Computed values

| formula | symmetry | case | expt. | method | remark | result |
|---|---|---|---|---|---|---|
| potassium bromide | No. 225 | same cell size and shape as KCl | unstrained KBr (rock salt, Fm-3m): band gap 7.4 eV (mostly low-temperature values) | HSE06@PBE | - | calculated lowest direct bandgap 6.030 eV |
| Al2InGaO6 | P-6m2 | on the lattice of Sc2InGaO6 | - | r²SCAN0 | - | calculated bandgap energy 4.02 eV |
| AlInN<sub>4</sub>Sc<sub>2</sub> | No. 123 | same cell size and shape as Sc<sub>2</sub>GaAlN<sub>4</sub> | - | GW (G0W0 from PBE) | - | calculated lowest direct bandgap 1.731 eV |
| cubic calcium hafnium oxide | - | - | - | WC | - | CBM effective mass 0.50 m0 |
| Al<sub>2</sub>LiNaO<sub>4</sub> | No. 12 | [001]–[010] shear strain: +2.4% | - | r²SCAN | - | calculated bandgap energy 6.51 eV |
| N<sub>7</sub>Nb<sub>2</sub>Ta<sub>2</sub>Ti<sub>3</sub> | No. 160 | - | - | PET-OMAD-S (machine-learned potential) | - | lowest zone-center optical phonon frequency (negative if imaginary) 72.69 1/cm |
| Cr3NiP4O16 | Pm | - | - | PBE+U | - | ΔH<sub>f</sub> -2.42 eV/atom |
| CrN<sub>5</sub>Ti<sub>4</sub> | No. 87 | - | - | GGA-PBEsol | - | N(E) within ~0.2 eV of E<sub>F</sub> 0.449 states/eV per atom; spin polarisation near the Fermi level 5.83 %; largest on-site spin moment 1.754 μ_B |
| calcite-type InBO3 | R-3c | -1.5% biaxial strain in the (0001) plane | - | PET-MAD-S 1.6 (machine-learned potential) | - | E<sub>strained</sub> − E<sub>unstrained</sub> 4.758 meV per atom; mean in-plane normal stress in the tension-positive convention -4.912 GPa |
| I<sub>2</sub>K<sub>2</sub>Na<sub>2</sub>O | No. 139 | biaxial ε<sub>∥</sub> = +3.6%, (001) plane | - | optB88-vdW | - | calculated lowest direct bandgap 1.459 eV |
| GaGeV<sub>6</sub> | No. 200 | - | - | LAK | - | N(E) within ~0.2 eV of E<sub>F</sub> 1.122 states/eV per atom; spin polarisation near the Fermi level -42.98 %; largest on-site spin moment 0.341 μ_B |
| BiSb3Se3Te3 | R3m | +1.6% biaxial strain in the (001) plane | - | PBE+D3(BJ) | - | volume per atom 29.6 Å^3/atom |
| CsLuSeTe | Pmm2 | - | - | GGA-PBE | - | calculated lowest direct bandgap 1.545 eV |
| PtS<sub>2</sub>Se<sub>2</sub>Zr | - | 2D sheet, ε<sub>biax</sub> = +1.6% in plane | - | GGA-PBEsol | - | E<sub>strained</sub> − E<sub>unstrained</sub> 4.612 meV per atom; average in-plane stress σ<sub>2D</sub> (+ tensile, − compressive) 1.325 N/m; directional harmonic mean hole mass ⟨1/m<sub>h</sub>*⟩⁻¹ 0.616 m0 |
| magnesium metasilicate | No. 12 | uniaxial strain ε = +1.5% along [010] | unstrained MgSiO3 (enstatite, Pbca): band gap 8.8 eV (300 K, normal-incidence specular reflectance) | GGA-PBE | - | calculated lowest direct bandgap 4.566 eV |
| Hf<sub>3</sub>S<sub>8</sub>V | No. 164 | biaxial ε<sub>∥</sub> = +2%, (0001) plane | - | MS2 | doubtful: the cells may be in different spin or electronic states, so their differences needn't come from the stated change | largest on-site spin moment 1.224 μ_B |
| Rb2Cs2PI | R-3m | - | - | HSE03 | doubtful: the step to a band edge, which was taken from another method's bands, may not hold here | calculated bandgap energy 0.34 eV |
| BiScSe<sub>2</sub>Te | No. 160 | - | - | PBE+D3(BJ) | - | compression modulus 39 GPa |
| C<sub>2</sub>SiTa | No. 186 | - | - | GGA-PBE | doubtful: it includes the strain energy of another functional's geometry | ΔH<sub>f</sub> 0.09 eV/atom |
| Ba2S3 | I41md | +4.5% uniaxial strain along [001] | - | WC | - | directional harmonic mean hole mass ⟨1/m<sub>h</sub>*⟩⁻¹ 1.345 m0; E<sub>strained</sub> − E<sub>unstrained</sub> 8.939 meV per atom; longitudinal stress in uniaxial tension (+) or compression (−) 2.211 GPa |
| W3Mo5N8 | Cm | - | - | GGA-PBE | doubtful: it includes the strain energy of another functional's geometry | ΔH<sub>f</sub> -0.34 eV/atom |
| gallium(III) arsenide | - | biaxial ε<sub>∥</sub> = -2%, (001) plane | unstrained GaAs (F-43m): band gap 1.4 eV (300 K) | PBE0@PBE | - | calculated lowest direct bandgap 1.546 eV |
| ordered Ta<sub>0.75</sub>Nb<sub>0.25</sub>C | No. 221 | - | - | MACE-MPA-0 (machine-learned potential) | - | compression modulus 375 GPa |
| Cu2O | Pn-3m | - | volume 12.96 Å³/atom (diffraction) | GGA-PBEsol | - | volume per atom 12.6 Å^3/atom |